First-principles data

crystal; space group; theory; result; observed
BaZr(BO3)2; R-3; DFT-r2SCAN; "pressure derivative of the highest zone-centre vibrational frequency 7.17 cm⁻¹ per GPa; Gruneisen parameter of the highest-frequency Gamma-point phonon 0.48; pressure coefficient of the highest-frequency Raman mode 7.17 cm⁻¹ per GPa; min. mode Gruneisen parameter at Γ (wavenumbers over 50 cm⁻¹) -2.27; bulk modulus from hydrostatic compression 84 GPa; highest Γ-point phonon frequency without LO–TO splitting 1254 1/cm"; -
calcite-type CO3Zn; -; DFT-r2SCAN; "pressure derivative of the highest zone-centre vibrational frequency 4.74 cm⁻¹ per GPa; Gruneisen parameter of the highest-frequency Gamma-point phonon 0.44; ∂ω/∂P (highest-energy Raman-active phonon) 4.74 cm⁻¹ per GPa; min. mode Gruneisen parameter at Γ (wavenumbers over 50 cm⁻¹) -0.04; bulk modulus from hydrostatic compression 131 GPa; highest Γ-point phonon frequency without LO–TO splitting 1417 1/cm"; highest zone-centre phonon = 1408 cm⁻¹ (powder, Raman)
N4RaV2; I4/mmm, #139; DFT-r2SCAN; "pressure derivative of the highest zone-centre vibrational frequency 4.54 cm⁻¹ per GPa; Gruneisen parameter of the highest-frequency Gamma-point phonon 0.52; pressure coefficient of the highest-frequency Raman mode 4.54 cm⁻¹ per GPa; bulk modulus from hydrostatic compression 121 GPa; highest Γ-point phonon frequency without LO–TO splitting 1060 1/cm"; -
CsCuNa2O2; Pnnm, #58; DFT-r2SCAN; "pressure derivative of the highest zone-centre vibrational frequency 8.71 cm⁻¹ per GPa; Gruneisen parameter of the highest-frequency Gamma-point phonon 0.49; pressure coefficient of the highest-frequency Raman mode 9.36 cm⁻¹ per GPa; min. mode Gruneisen parameter at Γ (wavenumbers over 50 cm⁻¹) -0.57; bulk modulus from hydrostatic compression 36 GPa; highest Γ-point phonon frequency without LO–TO splitting 647 1/cm"; -
LuZnAsO; R-3m; DFT-r2SCAN; "pressure derivative of the highest zone-centre vibrational frequency 2.93 cm⁻¹ per GPa; Gruneisen parameter of the highest-frequency Gamma-point phonon 0.62; pressure coefficient of the highest-frequency Raman mode 2.93 cm⁻¹ per GPa; min. mode Gruneisen parameter at Γ (wavenumbers over 50 cm⁻¹) 0.42; bulk modulus from hydrostatic compression 103 GPa; highest Γ-point phonon frequency without LO–TO splitting 489 1/cm"; -
CdInLaPt2; I-4m2, #119; DFT-r2SCAN; "pressure derivative of the highest zone-centre vibrational frequency 3.32 cm⁻¹ per GPa; Gruneisen parameter of the highest-frequency Gamma-point phonon 2.17; pressure coefficient of the highest-frequency Raman mode 3.32 cm⁻¹ per GPa; min. mode Gruneisen parameter at Γ (wavenumbers over 50 cm⁻¹) 1.96; bulk modulus from hydrostatic compression 104 GPa"; -
CaZrO3; R3c; DFT-r2SCAN; "pressure derivative of the highest zone-centre vibrational frequency 5.56 cm⁻¹ per GPa; Gruneisen parameter of the highest-frequency Gamma-point phonon 1.10; pressure coefficient of the highest-frequency Raman mode 6.31 cm⁻¹ per GPa; min. mode Gruneisen parameter at Γ (wavenumbers over 50 cm⁻¹) 0.13; bulk modulus from hydrostatic compression 152 GPa; highest Γ-point phonon frequency without LO–TO splitting 769 1/cm"; -
t-O2Zr; -; DFT-r2SCAN; "pressure derivative of the highest zone-centre vibrational frequency 5.03 cm⁻¹ per GPa; Gruneisen parameter of the highest-frequency Gamma-point phonon 1.42; pressure coefficient of the highest-frequency Raman mode 3.35 cm⁻¹ per GPa; min. mode Gruneisen parameter at Γ (wavenumbers over 50 cm⁻¹) -1.67; bulk modulus from hydrostatic compression 182 GPa; highest Γ-point phonon frequency without LO–TO splitting 647 1/cm"; highest zone-centre phonon = 648 cm⁻¹ (tetragonal, powder, Raman spectroscopy)
BaF3Li; Pm-3m, #221; DFT-r2SCAN; "pressure derivative of the highest zone-centre vibrational frequency 9.34 cm⁻¹ per GPa; Gruneisen parameter of the highest-frequency Gamma-point phonon 1.97; min. mode Gruneisen parameter at Γ (wavenumbers over 50 cm⁻¹) 1.20; bulk modulus from hydrostatic compression 80 GPa; highest Γ-point phonon frequency without LO–TO splitting 380 1/cm"; -